Ho2CTe in P63/mmc by r2SCAN+rVV10 -> volume per atom 21.6 Å^3/atom
Mg3SiO4F2 in Pnma by DFT-r2SCAN -> volume per atom 10.5 Å^3/atom; vs experiment: volume = 10.38 Å³/atom (296 K, diffraction)
Mg3Te2Se in Cc by DFT-r2SCAN -> volume per atom 31.1 Å^3/atom
Sn2Te3 in R-3m by rev-vdW-DF2 -> volume per atom 31.7 Å^3/atom
CaZrSb in P4/nmm by DFT-r2SCAN -> volume per atom 26.8 Å^3/atom
Ru2CrGe in Fm-3m by DFT-r2SCAN -> volume per atom 13.3 Å^3/atom
ordered Sr0.5Ca0.5O in P4/mmm by DFT-r2SCAN -> volume per atom 15.6 Å^3/atom
SrCaP2 in P-62m by r2SCAN+rVV10 -> volume per atom 26.0 Å^3/atom
sarcopside Fe3(PO4)2 in P21/c by r2SCAN+U -> volume per atom 11.7 Å^3/atom; vs experiment: volume = 11.48 Å³/atom (10 K, diffraction)
YPdZn in Pnma, no spin by DFT-r2SCAN -> volume per atom 19.4 Å^3/atom
LiScO2 in I41/amd by r2SCANh -> volume per atom 10.1 Å^3/atom
Cs2RbScF6 in Fm-3m by DFT-r2SCAN -> volume per atom 20.6 Å^3/atom